First-principles data

Crystal, Symmetry, System, Theory, Volume [Å^3/atom], lab value
LuCoO3 perovskite, -, -, PBE+U, 10.1, volume 10.01 Å³/atom (diffraction)
HgZnSSe, P3m1, -0.5% biaxial strain parallel to (11-20), DFT (PBEsol), 23.7, -
Pb2Cd2Se2TeS, P4/mmm, -, DFT (PBEsol), 25.9, -
Ge3SiO8, C2/m, -0.8% [001] uniaxial strain, r2SCAN meta-GGA, 8.9, -
Ti6GaPb, Pm-3, -, DFT (PBE), 17.5, -
PtGe3S2Se2, Imm2, -, MACE-MPA-0 (machine-learned potential), 20.5, -
Si8Ge7C, F-43m, -, PET-OMat-S (machine-learned potential), 20.2, -
V6GeSi, Pm-3, -1.2% [001] uniaxial strain, DFT (PBE), 13.2, -